Simulation summary

Ba [P63/mmc]; DFT (LDA); D(E) averaged from about 0.2 eV below to about 0.2 eV above EF 1.596 states/eV per atom
AlYSc2O6 [R32]; SCAN (remark: doubtful: it includes the strain energy of another functional's geometry); heat of formation -3.56 eV atom⁻¹
CaAg [Cmcm]; DFT (LDA); D(E) averaged from about 0.2 eV below to about 0.2 eV above EF 0.585 states/eV per atom; average electron speed at the Fermi level 5.544 10⁵ m/s
PtPb [P63/mmc], on the lattice of PtSn; DFT-r2SCAN; theoretical VBM–CBM gap 0.00 eV
MoLi7 [Fm-3m]; DFT-PBEsol; D(E) averaged from about 0.2 eV below to about 0.2 eV above EF 0.484 states/eV per atom; spin polarization near EF -13.32 %; highest spin magnetic moment among all atomic sites 2.609 Bohr magnetons
InCl3, 2D sheet; DFT-PBEsol; theoretical smallest direct gap 3.987 eV
Au4PF [P-43m]; DFT-PBEsol; cell volume per atom 21.9 Å3/atom
Au2In3Sn [R-3m], R-3m order with 25% unlike pairs; revPBE (remark: doubtful: it includes the strain energy of another functional's geometry); relative energy vs. R3m ordering 2.729 meV atom⁻¹
Hf2ZrS6 [C2/m]; PBE0@PBE; theoretical smallest direct gap 2.529 eV
fluorite-type LuH2 [Fm-3m], +1.5% biaxial strain in the (110) plane, other dimensions held; PET-OMAD-S (machine-learned potential); strain energy Es 5.515 meV atom⁻¹; mean in-plane stress σ∥ (positive = tensile) 5.838 GPa
Cs2Sn2Br3I3 [Cmmm], -0.5% uniaxial strain along [100]; DFT (LDA) (remark: doubtful: the gap is so narrow that the bands may be crossed or inverted); theoretical smallest direct gap 0.070 eV [experiment: unstrained Cs2Sn2Br3I3 (alloy, Pm-3m): band gap = 1.56 eV (diffuse reflectance)]
VGe3 [Pm-3n]; DFT-PBEsol; cell volume per atom 15.8 Å3/atom
CuCo3 [R-3m]; DFT-r2SCAN (remark: doubtful: it includes the strain energy of another functional's geometry); heat of formation 0.05 eV atom⁻¹
monoclinic HfO2 [P21/c], +2.4% biaxial strain in the (001) plane; PET-MAD-S 1.6 (machine-learned potential); strain energy Es 16.91 meV atom⁻¹; mean in-plane stress σ∥ (positive = tensile) 9.557 GPa
ordered NiS0.5Se0.5 [P4mm]; DFT (LDA) (remark: doubtful: it relaxed to a cell whose proportions differ from the given one's by over 8%; without LO-TO splitting); highest-frequency Γ mode without LO–TO splitting 365 cm-1
GaNbSe4 [P2/m], +1.6% biaxial strain in the (100) plane; PBE+D3(BJ); D(E) averaged from about 0.2 eV below to about 0.2 eV above EF 0.356 states/eV per atom; strain energy Es 3.144 meV atom⁻¹; mean in-plane stress σ∥ (positive = tensile) 1.453 GPa
HfVN2 [P-6m2]; DFT-PBEsol; D_calc 9.085 g/cm3; mean nearest-neighbor separation 2.055 Å; a 3.559 Å; unit cell dimension c 4.290 Å; ⟨d⟩ from the V site to its 4 NNs 2.077 Å
hexagonal YSi2; DFT-PBE; lowest zone-center optical phonon frequency (negative if imaginary) 129.3 cm-1
TiInN2 [P4/mmm], on the lattice of HfTiN2; DFT-r2SCAN; θD from elastic constants 649.2 K
TiAlO3 [R3c]; DFT-PBEsol; heat of formation -2.95 eV atom⁻¹
Hf2ZrTaSe8 [P2/m], +1% uniaxial strain along [010], other dimensions held; DFT-r2SCAN (remark: doubtful); D(E) averaged from about 0.4 eV below to about 0.4 eV above EF 0.246 states/eV per atom
Sn2Ge5C [P3m1]; GFN1-xTB (tight binding) (remark: without LO-TO splitting); highest-frequency Γ mode without LO–TO splitting 484 cm-1
rock-salt HgTe [Fm-3m]; DFT-PBE; heat of formation -0.05 eV atom⁻¹ [experiment: HgTe (cubic, F-43m): formation enthalpy = -32.2 kJ/mol (298 K)]
Nb3AlN4 [P-6m2]; RPBE; D(E) averaged from about 0.2 eV below to about 0.2 eV above EF 0.044 states/eV per atom
RuPtNi2Ge4 [Pm]; DFT (LDA); heat of formation -0.40 eV atom⁻¹
CaAl2ZrO6 [R32]; DFT-PBE; cell volume per atom 10.1 Å3/atom
VS2, 2D sheet; DFT-PBEsol; magnetization M 0.22 Bohr magnetons per atom
GaSb [I-4m2], -0.75% uniaxial strain along [110]; DFT-PBEsol; D(E) averaged from about 0.2 eV below to about 0.2 eV above EF 0.390 states/eV per atom; average electron speed at the Fermi level 12.08 10⁵ m/s; strain energy Es 0.565 meV atom⁻¹; stress along the uniaxial loading direction (positive for tension) -0.913 GPa
CdBr2, 2D sheet; PET-OMat-S (machine-learned potential); lowest zone-center optical phonon frequency (negative if imaginary) 68.93 cm-1
LuVIn [Fmm2]; MACE-MPA-0 (machine-learned potential); θD from elastic constants 210.8 K
AgAlO2 [R-3m]; MACE-MPA-0 (machine-learned potential); cell volume per atom 10.9 Å3/atom [experiment: AgAlO2 (P63/mmc): volume = 11.09 Å³/atom (diffraction)]
ordered Ge0.75Si0.25O2 [P2], -0.75% biaxial strain in the (100) plane; rigid-ion Morse (force field); strain energy Es 1.814 meV atom⁻¹; mean in-plane stress σ∥ (positive = tensile) -4.318 GPa